ilmenite NaBiO3 (space group R-3); PBE0; volume 14.4 Å³/atom [lab value: volume 14.31 Å³/atom (diffraction)]
pyrite-type platinum diantimonide; BLYP; volume 25.1 Å³/atom [lab value: volume 22.28 Å³/atom (diffraction)]
antifluorite lithia; HSE; volume 8.0 Å³/atom [lab value: volume 8.26 Å³/atom (diffraction)]
3R-cuprous aluminate; B3LYP; volume 10.2 Å³/atom [lab value: volume 10.04 Å³/atom (diffraction)]
In4(P2S6)3 (space group No. 14); r²SCAN+D3; volume 22.4 Å³/atom [lab value: volume 22.39 Å³/atom (diffraction)]
NaVSi2O6 (space group C2/c); MS2; volume 10.7 Å³/atom [lab value: volume 10.67 Å³/atom (296 K, diffraction)]
Tl2Cu2SnS4 (space group No. 72); revPBE; volume 24.9 Å³/atom [lab value: volume 22.58 Å³/atom (175 K, diffraction)]
RbAuI3 (space group No. 12); rVV10; volume 40.9 Å³/atom [lab value: volume 40.85 Å³/atom (295 K, diffraction)]